Crystal & Symmetry & Case & Functional & Average volume per atom [Å³ per atom] & measured \\
\hline
PbNb$_2$O$_6$ & C2/m, No. 12 & +1.5% isotropic strain within the (001) plane & DFT (r2SCAN) & 15.1 & unstrained PbNb2O6 (R3m): volume 13.62 Å³/atom (diffraction) \\